Simulation summary

When rutile NiF2 in P42/mnm is calculated with G0W0 from HSE06, the least direct gap within one spin by G0W0 from HSE06 is 8.21 eV, the splitting of the conduction edge between the spins by G0W0 from HSE06 is 0.00 eV, the band gap by G0W0 from HSE06 is 8.12 eV and the splitting of the valence edge between the spins by G0W0 from HSE06 is 0.00 eV. As measured, it has a band gap of 9.0 eV.
When rhombohedral LaCrO3 is calculated with G0W0 from HSE06, the least direct gap within one spin by G0W0 from HSE06 is 4.97 eV, the splitting of the conduction edge between the spins by G0W0 from HSE06 is 0.00 eV, the band gap by G0W0 from HSE06 is 4.92 eV and the splitting of the valence edge between the spins by G0W0 from HSE06 is 0.00 eV. Experiment gives LaCrO3 (orthorhombic, Pnma) an optical gap of 3.4 eV (optical measurement).
We ran G0W0 from HSE06 on CdCl2-type CoCl2 in R-3m and found that its least direct gap within one spin by G0W0 from HSE06 is 5.42 eV, its splitting of the conduction edge between the spins by G0W0 from HSE06 is 0.00 eV, its band gap by G0W0 from HSE06 is 5.33 eV and its splitting of the valence edge between the spins by G0W0 from HSE06 is 0.00 eV. Measurements on it find an optical gap of 3.35 eV (single crystal, charge-transfer absorption edge).
When calcite-type VBO3 in R-3c is calculated with G0W0 from HSE06, the least direct gap within one spin by G0W0 from HSE06 is 3.65 eV, the splitting of the conduction edge between the spins by G0W0 from HSE06 is 1.25 eV, the band gap by G0W0 from HSE06 is 3.59 eV and the splitting of the valence edge between the spins by G0W0 from HSE06 is 2.13 eV.
When NbVF6 in P-1 is calculated with G0W0 from HSE06, the least direct gap within one spin by G0W0 from HSE06 is 2.99 eV, the splitting of the conduction edge between the spins by G0W0 from HSE06 is 0.41 eV, the band gap by G0W0 from HSE06 is 2.93 eV and the splitting of the valence edge between the spins by G0W0 from HSE06 is 7.25 eV.
We ran G0W0 from HSE06 on Mn2OF3 in Imma and found that its least direct gap within one spin by G0W0 from HSE06 is 2.38 eV, its splitting of the conduction edge between the spins by G0W0 from HSE06 is 2.38 eV, its band gap by G0W0 from HSE06 is 2.38 eV and its splitting of the valence edge between the spins by G0W0 from HSE06 is 2.27 eV.
We ran G0W0 from HSE06 on FeO in I4/mmm and found that its least direct gap within one spin by G0W0 from HSE06 is 2.82 eV, its splitting of the conduction edge between the spins by G0W0 from HSE06 is 0.00 eV, its band gap by G0W0 from HSE06 is 2.41 eV and its splitting of the valence edge between the spins by G0W0 from HSE06 is 0.00 eV.
When AgFeS2 in I-42d is calculated with G0W0 from HSE06, the least direct gap within one spin by G0W0 from HSE06 is 2.30 eV, the splitting of the conduction edge between the spins by G0W0 from HSE06 is 0.00 eV, the band gap by G0W0 from HSE06 is 2.00 eV and the splitting of the valence edge between the spins by G0W0 from HSE06 is 0.00 eV. When AgFeS2 (I-42d) is measured, the band gap is 0.88 eV (nanostructure, optical measurements on nanowire ensembles).